Computed values

GGA-PBEsol run on galena (PbS) (Fm-3m) finished: incompressibility = 60 GPa; vs observed: bulk modulus 52 GPa
GGA-PBEsol run on Hf4CN2 (No. 139) finished: incompressibility = 228 GPa
PET-OMAD-S (machine-learned potential) run on CdZnS2 (P3m1) finished: incompressibility = 66 GPa
GGA-PBEsol run on Nb2Si2C3 (No. 139) finished: incompressibility = 218 GPa
GGA-PBEsol run on B2NP (No. 156) finished: incompressibility = 221 GPa
GGA-PBEsol run on Nb finished: incompressibility = 183 GPa; vs observed: bulk modulus 171 GPa (isothermal, K' fixed at ultrasonic value, high-pressure X-ray diffraction)
PET-OMAD-S (machine-learned potential) run on fergusonite YNbO4 (C2/c) finished: incompressibility = 150 GPa
r²SCAN run on HfRuPdSi2 (No. 119) finished: incompressibility = 200 GPa
GGA-PBEsol run on Ti3Ta3Al2 (No. 155) finished: incompressibility = 150 GPa
DFT-LDA run on bcc Ba finished: incompressibility = 10 GPa; vs observed: bulk modulus 10.3 GPa (bcc, 298 K, annealed)
GGA-PBEsol run on TaMoC2 (No. 164) finished: incompressibility = 335 GPa
GGA-PBEsol run on rock-salt CaSe finished: incompressibility = 52 GPa; vs observed: bulk modulus 51 GPa (equation of state)